With GW (G0W0 from PBE), we obtain for rock-salt LiCl in Fm-3m a calculated minimum direct band gap of 9.067 eV. In the lab, it shows a band gap of 9.4 eV (rock salt, mostly low-temperature values).
With PBEsol, we obtain for chalcopyrite CuGaSe2 in I-42d, no. 122 (remark: without LO-TO splitting) a highest phonon wavenumber at q = 0 (without LO–TO splitting) of 243 1/cm. Experimentally, CuGaSe2 (I-42d) has a highest zone-centre phonon of 257 cm⁻¹ (polarised infrared reflectivity).